compound; space group; case; method; average volume per atom [Å^3/atom]; expt.
Ge2SSe; Pmn21; at 1.5 GPa; rVV10; 23; -
tetragonal Al5NiCo4; #83; biaxial ε_∥ = -2.4%, (001) plane; MEAM (force field); 11; -
trigonal Au6Cs4S5; #157; +1% axial strain in the [0001] direction; DFT (r2SCAN); 34; unstrained Au6Cs4S5 (P31m): volume 32.04 Å³/atom (diffraction)
rhombohedral AlPb; #166; -; PET-OMat-S (machine-learned potential); 26; -
tetragonal ZnMg3O4; #123; -; DFT-PBE; 10; -
trigonal CuMgO2; #156; P3m1 chemical order, 38% hetero-pairs; MACE-MPA-0 (machine-learned potential); 11; -
tetragonal Ni6FeMn; #123; biaxial ε_∥ = -1%, (001) plane; MEAM (force field); 11; -
tetragonal InTiN2; #123; -; DFT (r2SCAN); 11; -